Simulation summary

Al2Ru (space group Pmmm); HSE12s; volume 13.7 A^3/atom
W2IrCu (space group I4/mmm); vdW-DF-cx; volume 14.3 A^3/atom
silver zinc gallium telluride (AgZnGaTe3) (space group P1); PET-OMAD-S+D3(BJ) (machine-learned potential); volume 28.3 A^3/atom
ordered Mg0.2Cd0.2Zn0.6Te (space group R3m); PET-MAD-S 1.6 (machine-learned potential); volume 30.8 A^3/atom
ordered ZrRhAs0.5P0.5 (space group P-4m2); DFT (PBEsol); volume 17.8 A^3/atom
ordered Si2.5Ge1.5C (space group R3m), at 4 GPa; r²SCAN+SOC; volume 16.0 A^3/atom
lanthanum yttrium lutetium oxide (LaY2LuO6) (space group P3m1); DFT (LDA); volume 13.3 A^3/atom
MgAg2SiS4 (space group I-42m); PET-OMat-S+D3(BJ) (machine-learned potential); volume 21.2 A^3/atom
strontium rhodium arsenide (SrRh2As2) (space group I4/mmm), +3.6% uniaxial deformation along [001]; DFT (PBEsol); volume 19.6 A^3/atom
Fe-Pt-Ni compound FePt2Ni (space group P4/mmm), (001)-plane biaxial strain: -0.5%; EAM (force field); volume 12.7 A^3/atom
Hf-Zr compound HfZr2 (space group I4/mmm); DFT (PBEsol); volume 22.0 A^3/atom
Fe-Co-Pt-Ni compound FeCo2Pt6Ni3 (space group C2/m); DFT (r2SCAN); volume 13.4 A^3/atom
Mg3Zn3S2Te4 (space group P1); DFT (r2SCAN); volume 27.4 A^3/atom
ordered Mg0.8Zn0.2O (space group I4/m), (100)-plane biaxial strain: +1.5%; DFT (PBEsol); volume 9.6 A^3/atom
Ta-Ir-In compound Ta3Ir2In3 (space group P-62m); SevenNet-l3i5 (machine-learned potential) (remark: doubtful: it relaxed to a cell whose proportions differ from the given one's by over 8%); volume 18.6 A^3/atom
francium rubidium iodide (FrRb3I4) (space group Cmmm); DFT (PBEsol); volume 51.2 A^3/atom
calcium palladium telluride (CaPdTe) (space group F-43m); PET-OMat-S (machine-learned potential); volume 25.0 A^3/atom
CuGaAl (space group P4/nmm); TPSS; volume 15.8 A^3/atom
iron tantalum oxide (FeTaO4) (space group I-4m2), (001)-plane biaxial strain: -3.6%; DFT (PBEsol); volume 11.9 A^3/atom
ordered CdGeP1.5As0.5 (space group C2); DFT (PBEsol); volume 22.8 A^3/atom
ordered In0.5Ga0.5O (space group P3m1); r²SCAN+D3(BJ); volume 14.6 A^3/atom
zinc-blende CdS (space group F-43m); DFT (r2SCAN); volume 25.4 A^3/atom; vs expt.: volume = 24.81 Å³/atom (diffraction)
Co-Mn compound CoMn (space group Pm-3m); DFT (PBEsol); volume 11.1 A^3/atom
Na3H2At (space group I4/mmm), (001)-plane biaxial strain: -2%; DFT (r2SCAN); volume 20.4 A^3/atom